DFT results

According to r2SCAN+U, CaMn2Fe14O24 [C2/m] has a bulk modulus K of 155 GPa. At the r2SCAN level, MgS [No. 176] shows a bulk modulus K of 50 GPa. When MgS (Fm-3m) is measured, the bulk modulus is 78.9 GPa (powder, high-pressure equation of state). At the r2SCAN level, SiPN3 [No. 9] shows a bulk modulus K of 148 GPa. According to r2SCAN+U, Li3MnAl2NbO7 [No. 29] has a bulk modulus K of 150 GPa.